Simulation summary

Formula & Symmetry & Functional & Remark & Result & experiment \\
\hline
tetragonal Cs$_2$USBr$_5$ & No. 107 & r²SCAN+U & - & minimum uranium–sulfur bond distance d$_{min}$ 2.38 Å; minimum uranium–bromine bond distance d$_{min}$ 2.77 Å; minimum cesium–bromine bond distance d$_{min}$ 3.91 Å & - \\
tetragonal LaAgCu$_2$F$_8$ & No. 82 & r²SCAN+U & - & main component V$_{zz}$ of the EFG tensor at Ag 0.88 ×10²¹ V/m²; quadrupole asymmetry parameter for silver 0.00; main component V$_{zz}$ of the EFG tensor at La -2.47 ×10²¹ V/m²; quadrupole asymmetry parameter for lanthanum 0.00; absolute value of eQV_zz/h at the lanthanum nucleus 12.3 MHz; highest zero-field quadrupole resonance frequency of the La nuclei 2.64 MHz & - \\
orthorhombic BaTeO$_3$ & No. 62 & DFT (r2SCAN) & - & calculated spin-orbit-corrected direct band-gap energy 3.95 eV & BaTeO3 (P21/m): smallest direct gap = 3.8 eV (powder, diffuse reflectance) \\
MgMnIn2Br6 & P-1 & r²SCAN+U+rVV10 & - & energy separation to the next valence band of the same spin 0.00 eV & - \\
tetragonal LaSc$_4$In$_5$ & No. 123 & DFT (r2SCAN) & - & reflectance at a wavelength of 450 nm 55 %; reflectance at a wavelength of 550 nm 53 %; reflectance at a wavelength of 633 nm 58 %; reflectance at a wavelength of 650 nm 57 % & - \\
tetragonal CaSc$_2$ & No. 129 & DFT (r2SCAN) & - & wavelength of the dip in reflectivity 400 nm; dip reflectance 34 % & - \\
cubic AlCrF$_6$ & No. 225 & r²SCAN+U shifted to the HSE06 gap & - & n$_∞$ 1.42; ε$_∞$ 2.03; refractive index n (λ = 589 nm) 1.43; Abbe number 79; direct absorption onset at α = 1 μm⁻¹ 6.88 eV; calculated absorption edge offset above E$_g$ 1.46 eV & - \\
rhombohedral SrNiIrZn & No. 160 & DFT (r2SCAN) & metallic, and in good metals electrons carry most of the heat & electronic thermal conductivity κ$_e$ at 300 K estimated using the Wiedemann-Franz law 35 W m⁻¹ K⁻¹; B/G ratio 2.61; longitudinal speed of sound 3.90 km/s; shear wave velocity 1.97 km/s; Debye-averaged speed of sound 2.21 km/s; T$_D$ 241 K; κ$_L$,min 0.59 W m⁻¹ K⁻¹ & - \\
hexagonal Zr$_6$VBi$_2$ & No. 189 & DFT (r2SCAN) & - & net magnetic moment μ 0.00 Bohr magnetons per atom & - \\
tetragonal CaIn & No. 139 & DFT (r2SCAN) & - & unscreened Drude plasma energy 4.06 eV; smallest principal Drude plasma energy ħω_p 3.00 eV; lowest plasmon energy 11.44 eV; −ε$_1$/ε$_2$ at 633 nm 0.51; solar absorptivity of the opaque material 35 %; luminous transmittance T$_{lum}$ for a 10 nm thin film 31 % & - \\
orthorhombic Sc$_3$Hf$_2$Zn$_3$ & No. 71 & DFT (r2SCAN) & - & unscreened plasma frequency 3.07 eV; Fermi velocity v$_F$ (rms) 3.49 ×10⁵ m/s; product of resistivity and mean free path 19.3 ×10⁻¹⁶ Ω m²; lowest plasma frequency ω$_p$ 2.16 eV; maximum Drude plasma frequency 3.91 eV; product of resistivity and electron mean free path along the most favourable axis 12.6 ×10⁻¹⁶ Ω m² & - \\
monoclinic C$_{18}$H$_{13}$BrO$_2$S & No. 4 & r²SCAN+rVV10 & - & calculated direct gap E$_g$^dir 2.15 eV & - \\
orthorhombic SrCaCdP$_2$ & No. 36 & r²SCAN+rVV10 & - & absolute value of eQV_zz/h at the calcium nucleus 1.34 MHz; highest zero-field quadrupole resonance frequency of the Ca nuclei 0.285 MHz; main component V$_{zz}$ of the EFG tensor at Cd 6.86 ×10²¹ V/m²; quadrupole asymmetry parameter for cadmium 0.49 & - \\
cubic Co$_2$HfIn & No. 225 & DFT (r2SCAN) & - & wavelength of the dip in reflectivity 550 nm; dip reflectance 44 % & - \\
monoclinic Ag$_2$CmO$_4$ & No. 15 & hybrid DFT (HSE06) & - & calculated E$_g$ 1.20 eV & - \\
Mn2Ru(CN)6 & P-31m & r²SCAN shifted to the HSE06 gap & - & n$_∞$ 1.97; ε$_∞$ 3.89; refractive index n (λ = 589 nm) 2.03; long-wavelength birefringence 0.223; birefringence value (Δn) at λ = 589 nm 0.248; Abbe number 25 & - \\
monoclinic CsRb$_3$Cd$_2$Ge$_2$ & No. 6 & DFT (r2SCAN) & - & splitting of the top two valence bands 0.45 eV & - \\
Pb3SnTe4 & Pmn21 & r²SCAN+SOC & - & valence-band spin splitting 61 meV; spin splitting Δ$_{CB}$ 32 meV & - \\
monoclinic Co$_2$Ni$_4$Pd$_3$ & No. 12 & DFT (r2SCAN) & - & local magnetic moment on Co 2.13 μ_B & - \\
tetragonal AgCuCdSiSe$_4$ & No. 82 & DFT (r2SCAN) & - & in-plane (ab) hole effective mass 0.90 mₑ; hole effective mass along the c axis 0.86 mₑ & - \\
orthorhombic NiCu$_3$ & No. 65 & DFT (r2SCAN) & - & unscreened Drude plasma energy 7.03 eV; smallest principal Drude plasma energy ħω_p 6.55 eV; −ε$_1$/ε$_2$ at 633 nm 0.86; solar absorptivity of the opaque material 26 %; luminous transmittance T$_{lum}$ for a 10 nm thin film 29 %; hyperbolic bandwidth 0.00 eV & - \\
trigonal Nb$_3$SI$_6$Br & No. 156 & hybrid DFT (HSE06) & - & calculated E$_g$ 1.22 eV & - \\
1T-PtSe$_2$ & No. 164 & r²SCAN+rVV10 & - & wavelength of the dip in reflectivity 580 nm; dip reflectance 47 % & - \\
orthorhombic NbV$_4$W$_3$ & No. 47 & DFT (r2SCAN) & - & unscreened Drude plasma energy 6.78 eV; smallest principal Drude plasma energy ħω_p 6.03 eV; lowest plasmon energy 11.99 eV; solar absorptivity of the opaque material 35 %; luminous transmittance T$_{lum}$ for a 10 nm thin film 17 %; hyperbolic bandwidth 0.00 eV & - \\